Computed values

Task: estimate the HSE result for a neutral Sc vacancy (next to 12 Co, 3 Sc and 1 Zr) in Sc3ZrCo8 [R3m] (calculated in a cell of 36 atoms) (remark: doubtful: the cells may be in different spin or electronic states, so their differences needn't come from the stated change).
Answer: density of states N(E) averaged over approximately E_F ± 0.4 eV 0.362 states/eV per atom

Q: What does r2SCAN+SOC give for a neutral vanadium-on-Pd antisite in Ti3VPdSi3 [Pm] (calculated in a cell of 32 atoms)?
A: The density of states N(E) averaged over approximately E_F ± 0.4 eV is 0.718 states/eV per atom.

Task: estimate the r²SCAN result for a neutral Ir-on-Ni antisite in IrNiCu2Al4 [Cmm2] (calculated in a cell of 32 atoms).
Answer: density of states N(E) averaged over approximately E_F ± 0.4 eV 0.232 states/eV per atom

Task: estimate the r²SCAN result for Sc on the Hf site in Hf2Ni3Cu4 [C2/m] (sublattice concentration 1/8).
Answer: density of states N(E) averaged over approximately E_F ± 0.4 eV 0.509 states/eV per atom

Q: What does GGA-PBEsol give for a neutral Al vacancy (12-fold site) in In6Al7 [R-3m] (calculated in a cell of 26 atoms)?
A: The density of states N(E) averaged over approximately E_F ± 0.4 eV is 0.411 states/eV per atom.

Q: What does r2SCAN+rVV10 give for Ta on the Sr site (site 1 of 2) in Sr3Fe2CoO9 [P-3m1] (sublattice concentration 1/9)?
A: The density of states N(E) averaged over approximately E_F ± 0.4 eV is 0.251 states/eV per atom, the spin polarisation of the electronic states near the Fermi level is -20.18 %, the net spin magnetization integrated over the cell is 24.59 μB and the largest atomic spin magnetic moment is 3.154 μB.

Task: estimate the SG4 result for Mo.
Answer: density of states N(E) averaged over approximately E_F ± 0.4 eV 0.672 states/eV per atom, Hill shear modulus 126.0 GPa, polycrystalline Young's modulus (Hill) 328.9 GPa, elastic tensor component C11 492.0 GPa, elastic tensor component C12 175.9 GPa and elastic tensor component C44 108.3 GPa
In experiments on it, the shear modulus is 116 GPa (bcc), the Young's modulus is 324 GPa (bcc), the C11 is 464.8 GPa (298 K, ultrasonic pulse superposition), the C12 is 176 GPa (bcc) and the C44 is 110 GPa (bcc, single crystal, 298 K).

Task: estimate the rVV10 result for Ti substituting for V in NiV2Se6 [C2/m] (1 in 6).
Answer: density of states N(E) averaged over approximately E_F ± 0.4 eV 0.420 states/eV per atom